DFT results

Ag2 Mg1 S4 Sn1 [P-42m, No. 111] (biaxial ε∥ = -3%, (001) plane) was studied in SOGGA, where its volume equals 22.5 Å³ per atom. Sc2AuIn [P4/mmm] (at 0.5 GPa) was studied in BLYP, where its volume equals 22.0 Å³ per atom. Within r²SCAN, antifluorite lithium oxide (uniaxial strain ∥ [001]: +0.5%) is found to have a volume of 8.0 Å³ per atom. Measurements on unstrained Li2O (Fm-3m) find a volume of 8.22 Å³/atom (diffraction). F3 K1 [R-3m, No. 166] was studied in r²SCAN, where its volume equals 14.4 Å³ per atom. Mg3Mn3Se4Te2 [P3m1] was studied in AM05+U (remark: not the ground state), where its largest spin moment on one atom equals 4.583 μB. Within r²SCAN+rVV10, CsCl-type NiMn is found to have a volume of 12.3 Å³ per atom. In experiments on NiMn (Pm-3m), the volume is 13.23 Å³/atom (diffraction). C1 N2 Nb2 Ti1 [P3m1, No. 156] was studied in r²SCAN+rVV10, where its magnetic moment equals 0.12 μB per atom. Al1 As1 Ga1 Sb1 [Cc, No. 9] was studied in r²SCAN, where its lowest optical phonon at the zone centre (negative if imaginary) equals 74.96 cm⁻¹. Within DFT-LDA, Ca1 O6 Pd2 Ra1 [P3m1, No. 156] is found to have a hole mass (harmonic mean over directions) of 2.655 m_e. Ba1 Pt1 Se6 [P-1, No. 2] was studied in PBE0-1/3, where its theoretical smallest direct gap equals 2.969 eV. Al1 Au6 Pd1 [I4/mmm, No. 139] was studied in EAM (force field), where its shear modulus (Hill average) equals 29.62 GPa, its Young's modulus (Hill average) equals 83.50 GPa, its elastic constant C11 equals 175.8 GPa, its elastic constant C12 equals 141.6 GPa, its elastic constant C13 equals 143.6 GPa and its elastic constant C33 equals 177.0 GPa. Within GGA-PBEsol, Ge1 Hf1 O8 Sn2 [Cmmm, No. 65] is found to have a transverse speed of sound in a polycrystal of 3.689 km/s and an elastic Debye temperature of 542.2 K. silver aluminum telluride [P3m1, No. 156] was studied in GGA-PBEsol (remark: without LO-TO splitting), where its highest zone-center phonon equals 288 cm⁻¹. Within r²SCAN, Ca2C4N4SeS3 [P1] (remark: doubtful: the cell and its end members may not have kept one structure) is found to have an energy of mixing from CaC2N2S2 and CaC2N2Se2 in the C2/c structure of 1.879 meV/atom. Within TM, LiSrCuCl3F3 [P1] (remark: not the ground state; doubtful: it includes the strain energy of another functional's geometry) is found to have an energy of mixing from LiSrCuF6 and LiSrCuCl6 in the P312 structure of -11.55 meV/atom. Within GGA-PBEsol, polar orthorhombic zirconia is found to have a highest zone-centre vibration of the computed cell of 711.3 cm⁻¹. Within HSE, Al4 As1 N1 P2 [P-4m2, No. 115] is found to have an elastic Debye temperature of 545.1 K. Within GGA-PBEsol, titanium arsenide [P6_3/mmc, No. 194] is found to have a phonon-limited resistivity at 300 K of 32.1 μΩ cm. Within HSE, Ca1 N2 Sn1 [I-42d, No. 122] is found to have a theoretical smallest direct gap of 2.391 eV and a hole mass (harmonic mean over directions) of 0.884 m_e. Experiment gives Ca1 N2 Sn1 (R-3m) a band gap of 2.3 eV (UV-vis diffuse reflectance). Within SevenNet-0 (machine-learned potential), Bi1 F5 Pb1 [C2/c, No. 15] is found to have a formation energy of -2.36 eV per atom. Cu2 In2 Pd2 Ti1 Zr1 [P-4m2, No. 115] was studied in GGA-PBEsol, where its density of states within about 0.2 eV of the Fermi level equals 0.466 states/eV per atom, its shear modulus (Hill average) equals 40.18 GPa, its Young's modulus (Hill average) equals 110.5 GPa, its elastic constant C11 equals 231.3 GPa, its elastic constant C12 equals 72.38 GPa and its elastic constant C13 equals 138.1 GPa. Within PET-OMAD-S (machine-learned potential), Al1 As4 B1 Ga2 [R3m, No. 160] is found to have an elastic constant C44 of 37.68 GPa, a Poisson's ratio (Hill average) of 0.263, a Vickers hardness (empirical estimate) of 6.418 GPa, a longitudinal speed of sound in a polycrystal of 5.222 km/s, a transverse speed of sound in a polycrystal of 2.960 km/s and an elastic Debye temperature of 358.6 K. barium peroxide [Immm, No. 71] was studied in GGA-PBEsol, where its lowest optical phonon at the zone centre (negative if imaginary) equals 80.46 cm⁻¹. Al1 In1 O3 [P2_1/m, No. 11] was studied in GGA-PBEsol, where its lowest optical phonon at the zone centre (negative if imaginary) equals 82.47 cm⁻¹, its mean electronic relative permittivity equals 3.554 and its long-wavelength refractive index (mean over directions) equals 1.885.